{"formula": "Cr3B4", "sg": "Immm, no. 71", "xc": "revTPSS", "cell volume per atom [Å³/atom]": 8, "measured": "volume = 8.20 Å³/atom (diffraction)"}
{"formula": "Rb3Sb2Br9", "sg": "P-3m1, no. 164", "xc": "BLYP", "cell volume per atom [Å³/atom]": 43, "measured": "volume = 37.89 Å³/atom (diffraction)"}